ZnSO4·H2O (C2/c): theory against experiment

Density: calculated: DFT-r2SCAN 3.36 g/cm³; DFT-PBE 3.19 g/cm³; r2SCAN+rVV10 3.44 g/cm³ | measured: 3.28 g/cm³ (288 K)
Volume: calculated: r2SCAN+rVV10 9.63 Å³/atom; the RPA on the volume (on r2SCAN's orbitals) 9.84 Å³/atom; DFT-PBE 10.39 Å³/atom; DFT-r2SCAN 9.84 Å³/atom | measured: 9.83 Å³/atom (diffraction)
Formation energy: calculated: r2SCAN+rVV10 -1.469 eV/atom; DFT-r2SCAN -1.427 eV/atom; DFT-PBE -1.29 eV/atom | measured: -1301.5 kJ/mol for ZnSO4(H2O), or -1.4988 eV/atom (formation enthalpy, 298 K); -1299 kJ/mol for ZnSO4(H2O), or -1.496 eV/atom (formation enthalpy, 298 K); -310.6 kcal/mol for ZnSO4(H2O), or -1.497 eV/atom (formation enthalpy, 298 K); -1304.5 kJ/mol for ZnSO4(H2O), or -1.5022 eV/atom (formation enthalpy, 298 K)